[PET-OMat-S (machine-learned potential)] Cu2ZnCl4 in I-42m, tetragonal: shear modulus (Hill average) = 9.78 GPa, Young's modulus (Hill average) = 25.61 GPa, elastic constant C11 = 28.66 GPa, elastic constant C12 = 16.52 GPa, elastic constant C13 = 19.86 GPa, elastic constant C33 = 33.25 GPa
[MACE-MPA-0 (machine-learned potential)] lithium zinc phosphate in I-4, tetragonal: shear modulus (Hill average) = 29.65 GPa, Young's modulus (Hill average) = 76.81 GPa, elastic constant C11 = 94.53 GPa, elastic constant C12 = 38.73 GPa, elastic constant C13 = 53.05 GPa, elastic constant C33 = 84.00 GPa
[SevenNet-0 (machine-learned potential)] LN-type zinc metastannate: shear modulus (Hill average) = 65.00 GPa, Young's modulus (Hill average) = 172.9 GPa, elastic constant C11 = 281.4 GPa, elastic constant C12 = 144.5 GPa, elastic constant C13 = 116.4 GPa, elastic constant C33 = 223.7 GPa
[SevenNet-0 (machine-learned potential)] La2CoPtGe4 in Amm2: shear modulus (Hill average) = 21.85 GPa, Young's modulus (Hill average) = 60.83 GPa, Poisson's ratio (Hill average) = 0.392, longitudinal speed of sound in a polycrystal = 3.840 km/s, transverse speed of sound in a polycrystal = 1.620 km/s, elastic Debye temperature = 199.3 K
[EAM (force field)] MgPt5Al2 in I4/mmm (remark: doubtful: it relaxed to a cell whose proportions differ from the given one's by over 8%): shear modulus (Hill average) = 53.90 GPa, Young's modulus (Hill average) = 149.0 GPa, elastic constant C11 = 265.3 GPa, elastic constant C12 = 194.3 GPa, elastic constant C13 = 184.3 GPa, elastic constant C33 = 250.3 GPa
[WC] CsKPdH6 in F-43m, cubic: shear modulus (Hill average) = 5.37 GPa, Young's modulus (Hill average) = 14.34 GPa, highest zone-centre vibration of the computed cell = 1951 cm⁻¹, Poisson's ratio (Hill average) = 0.334, longitudinal speed of sound in a polycrystal = 2.673 km/s, transverse speed of sound in a polycrystal = 1.336 km/s
[MACE-MPA-0 (machine-learned potential)] K4Ag2Au2Se3S in Imm2, orthorhombic: shear modulus (Hill average) = 14.65 GPa, Young's modulus (Hill average) = 38.06 GPa, highest zone-centre vibration of the computed cell = 228.0 cm⁻¹, energy of mixing from K2AgAuS2 and K2AgAuSe2 in the P-6m2 structure = -0.120 meV/atom, Poisson's ratio (Hill average) = 0.299, longitudinal speed of sound in a polycrystal = 3.172 km/s
[PET-OMAD-S (machine-learned potential)] TiVC in R3m, rhombohedral: shear modulus (Hill average) = 48.65 GPa, Young's modulus (Hill average) = 133.6 GPa, elastic constant C11 = 320.5 GPa, elastic constant C12 = 108.5 GPa, elastic constant C13 = 120.2 GPa, elastic constant C33 = 245.8 GPa
[PET-MAD-S 1.6 (machine-learned potential)] Pb2CdS3 in Imm2: shear modulus (Hill average) = 14.76 GPa, Young's modulus (Hill average) = 38.09 GPa, Poisson's ratio (Hill average) = 0.291, longitudinal speed of sound in a polycrystal = 2.720 km/s, transverse speed of sound in a polycrystal = 1.478 km/s, elastic Debye temperature = 166.7 K
[MACE-MPA-0 (machine-learned potential)] Ti2TaNbN4 in I4/mmm, tetragonal: shear modulus (Hill average) = 104.2 GPa, Young's modulus (Hill average) = 277.5 GPa, elastic constant C11 = 575.6 GPa, elastic constant C12 = 121.1 GPa, elastic constant C13 = 118.5 GPa, elastic constant C33 = 599.4 GPa
[MACE-MPA-0 (machine-learned potential)] BaScSn in P4/nmm: shear modulus (Hill average) = 15.31 GPa, Young's modulus (Hill average) = 37.23 GPa, elastic constant C11 = 46.26 GPa, elastic constant C12 = 8.77 GPa, elastic constant C13 = 15.56 GPa, elastic constant C33 = 27.36 GPa
[Stillinger-Weber (force field)] Cd5HgS3Se3 in Cm, monoclinic: shear modulus (Hill average) = 33.27 GPa, Young's modulus (Hill average) = 83.68 GPa, highest zone-centre vibration of the computed cell = 363.1 cm⁻¹, Poisson's ratio (Hill average) = 0.258, longitudinal speed of sound in a polycrystal = 4.203 km/s, transverse speed of sound in a polycrystal = 2.402 km/s
[PET-MAD-S 1.6 (machine-learned potential)] Y3Cu4Ga4 in Immm, orthorhombic: shear modulus (Hill average) = 47.49 GPa, Young's modulus (Hill average) = 119.8 GPa, highest zone-centre vibration of the computed cell = 232.4 cm⁻¹, Poisson's ratio (Hill average) = 0.262, longitudinal speed of sound in a polycrystal = 4.658 km/s, transverse speed of sound in a polycrystal = 2.646 km/s
[SevenNet-0+D3(BJ) (machine-learned potential)] bismuth telluride in Cm, monoclinic: shear modulus (Hill average) = 9.85 GPa, Young's modulus (Hill average) = 27.07 GPa, elastic constant C11 = 49.72 GPa, elastic constant C12 = 29.25 GPa, elastic constant C13 = 27.87 GPa, elastic constant C33 = 52.35 GPa [experiment: Bi2Te3 (R-3m): shear modulus = 18 GPa (polycrystal, 300 K, resonant ultrasound), Young's modulus = 47 GPa (polycrystal, 300 K, resonant ultrasound)]
[PET-OMAD-S (machine-learned potential)] Zr3NbRu in R3m, rhombohedral: shear modulus (Hill average) = 51.36 GPa, Young's modulus (Hill average) = 135.0 GPa, highest zone-centre vibration of the computed cell = 200.3 cm⁻¹, energy of mixing from Zr4Ru and Nb4Ru in the R-3m structure = -3.263 meV/atom, Poisson's ratio (Hill average) = 0.314, longitudinal speed of sound in a polycrystal = 4.804 km/s
[SevenNet-0 (machine-learned potential)] HfSnGe2O8 in Cmmm, orthorhombic: shear modulus (Hill average) = 104.3 GPa, Young's modulus (Hill average) = 266.4 GPa, Poisson's ratio (Hill average) = 0.277, longitudinal speed of sound in a polycrystal = 6.919 km/s, transverse speed of sound in a polycrystal = 3.840 km/s, elastic Debye temperature = 569.8 K
[DFT-PBEsol] lutetium pyrogermanate in C2/m, monoclinic: shear modulus (Hill average) = 51.46 GPa, Young's modulus (Hill average) = 137.1 GPa, Poisson's ratio (Hill average) = 0.333, longitudinal speed of sound in a polycrystal = 5.508 km/s, transverse speed of sound in a polycrystal = 2.760 km/s, elastic Debye temperature = 386.4 K
[PET-OMAD-S (machine-learned potential)] SrMg4 in I4/m, tetragonal: shear modulus (Hill average) = 13.14 GPa, Young's modulus (Hill average) = 33.54 GPa, elastic constant C11 = 43.57 GPa, elastic constant C12 = 19.30 GPa, elastic constant C13 = 15.17 GPa, elastic constant C33 = 39.46 GPa
[DFT-PBEsol] MoMnAs in F-43m: shear modulus (Hill average) = 91.10 GPa, Young's modulus (Hill average) = 240.5 GPa, elastic constant C11 = 353.3 GPa, elastic constant C12 = 157.8 GPa, elastic constant C44 = 86.89 GPa, Poisson's ratio (Hill average) = 0.320
[MACE-MPA-0 (machine-learned potential)] ScTi5Zn7 in R3m, rhombohedral: shear modulus (Hill average) = 39.77 GPa, Young's modulus (Hill average) = 104.2 GPa, highest zone-centre vibration of the computed cell = 242.6 cm⁻¹, energy of mixing from Sc6Zn7 and Ti6Zn7 in the R-3m structure = 21.32 meV/atom, Poisson's ratio (Hill average) = 0.310, longitudinal speed of sound in a polycrystal = 4.923 km/s
[DFT-PBEsol] SrCaCr2O8 in I-4m2, tetragonal: shear modulus (Hill average) = 24.35 GPa, Young's modulus (Hill average) = 65.42 GPa, elastic constant C11 = 128.0 GPa, elastic constant C12 = 19.02 GPa, elastic constant C13 = 41.80 GPa
[PET-OMAD-S (machine-learned potential)] GaAl3N2P2 in Cm: shear modulus (Hill average) = 57.55 GPa, Young's modulus (Hill average) = 147.8 GPa, Poisson's ratio (Hill average) = 0.284, Vickers hardness (empirical estimate) = 8.690 GPa, longitudinal speed of sound in a polycrystal = 7.564 km/s, transverse speed of sound in a polycrystal = 4.155 km/s
[PET-OMAD-S (machine-learned potential)] La3Y2Au3 in Immm: shear modulus (Hill average) = 13.12 GPa, Young's modulus (Hill average) = 36.60 GPa, Poisson's ratio (Hill average) = 0.395, longitudinal speed of sound in a polycrystal = 2.890 km/s, transverse speed of sound in a polycrystal = 1.204 km/s, elastic Debye temperature = 134.8 K
[DFT-PBEsol] Mn2ZrWO8 in Cmmm, orthorhombic (remark: not the ground state): shear modulus (Hill average) = 73.66 GPa, Young's modulus (Hill average) = 189.6 GPa, largest spin moment on one atom = 3.304 μB, Poisson's ratio (Hill average) = 0.287, longitudinal speed of sound in a polycrystal = 6.268 km/s, transverse speed of sound in a polycrystal = 3.426 km/s
[DFT-PBEsol] RbCuTe3 in C2/c, monoclinic: shear modulus (Hill average) = 5.62 GPa, Young's modulus (Hill average) = 15.78 GPa, Poisson's ratio (Hill average) = 0.404, longitudinal speed of sound in a polycrystal = 2.492 km/s, transverse speed of sound in a polycrystal = 1.002 km/s, elastic Debye temperature = 106.9 K
[DFT-PBEsol] Ca3Lu4O9 in R3, rhombohedral: shear modulus (Hill average) = 51.62 GPa, Young's modulus (Hill average) = 136.9 GPa, elastic constant C11 = 222.9 GPa, elastic constant C12 = 105.4 GPa
[PET-OMat-S (machine-learned potential)] Sc4FeCo3 in I4/mmm, tetragonal: shear modulus (Hill average) = 51.57 GPa, Young's modulus (Hill average) = 134.1 GPa, elastic constant C11 = 177.5 GPa, elastic constant C12 = 86.20 GPa, elastic constant C13 = 70.05 GPa, elastic constant C33 = 196.2 GPa
[PET-OMat-S (machine-learned potential)] Cd2Zn6Se5STe2 in Cm: shear modulus (Hill average) = 22.05 GPa, Young's modulus (Hill average) = 57.58 GPa, highest zone-centre vibration of the computed cell = 256.7 cm⁻¹, energy of mixing from CdZn3Se3Te and CdZn3S3Te in the Imm2 structure = 1.287 meV/atom, Poisson's ratio (Hill average) = 0.306, longitudinal speed of sound in a polycrystal = 3.910 km/s
[PET-OMAD-S (machine-learned potential)] Y2VRh3 in R-3m, rhombohedral: shear modulus (Hill average) = 50.26 GPa, Young's modulus (Hill average) = 135.2 GPa, elastic constant C11 = 235.9 GPa, elastic constant C12 = 80.99 GPa, elastic constant C13 = 107.0 GPa, elastic constant C33 = 253.3 GPa
[MACE-MPA-0 (machine-learned potential)] KAuSeS in I4/m, tetragonal: shear modulus (Hill average) = 5.61 GPa, Young's modulus (Hill average) = 15.32 GPa, highest zone-centre vibration of the computed cell = 301.9 cm⁻¹, energy of mixing from KAuSe2 and KAuS2 in the P4/mbm structure = -1.536 meV/atom, Poisson's ratio (Hill average) = 0.365
[MACE-MPA-0 (machine-learned potential)] Pb4SnSSe4 in C2/m: shear modulus (Hill average) = 21.25 GPa, Young's modulus (Hill average) = 55.11 GPa, Poisson's ratio (Hill average) = 0.296, longitudinal speed of sound in a polycrystal = 3.154 km/s, transverse speed of sound in a polycrystal = 1.696 km/s, elastic Debye temperature = 183.3 K
[PET-OMat-S+D3(BJ) (machine-learned potential)] PbCdI4 in C2/m: shear modulus (Hill average) = 7.40 GPa, Young's modulus (Hill average) = 18.99 GPa, Poisson's ratio (Hill average) = 0.283